According to r2SCAN+rVV10, LiCeTeSe (space group R3m) has an atomic volume of 28 Å³/atom.
According to DFT (r2SCAN), Ca2Pd5Pt5 (space group Pmmm) has an atomic volume of 18 Å³/atom.
At the r2SCAN+rVV10 level, TlMgBr3 (space group No. 62) shows an atomic volume of 28 Å³/atom.
According to DFT (r2SCAN), Ac3Si2O7Cl3 (space group No. 4) has an atomic volume of 18 Å³/atom.
At the DFT (r2SCAN) level, YAu2(SO4)4 (space group No. 12) shows an atomic volume of 14 Å³/atom.
At the DFT (r2SCAN) level, La2Co2Ga (space group Immm) shows an atomic volume of 21 Å³/atom.
At the r2SCAN+rVV10 level, HgAlICl4 (space group No. 12) shows an atomic volume of 36 Å³/atom.
In the lab, MgP4 (P21/c) shows a volume of 19.46 Å³/atom (diffraction). According to DFT (r2SCAN), magnesium tetraphosphide (space group No. 14) has an atomic volume of 20 Å³/atom.
According to DFT (r2SCAN), TlAg6F12 (space group No. 148) has an atomic volume of 15 Å³/atom.
At the DFT (r2SCAN) level, PtAsS (space group No. 29) shows an atomic volume of 18 Å³/atom.
At the r2SCAN+rVV10 level, BiRh2Te2 (space group No. 194) shows an atomic volume of 23 Å³/atom.
At the r2SCAN+rVV10 level, Ca4Cu3Sb8 (space group No. 115) shows an atomic volume of 25 Å³/atom.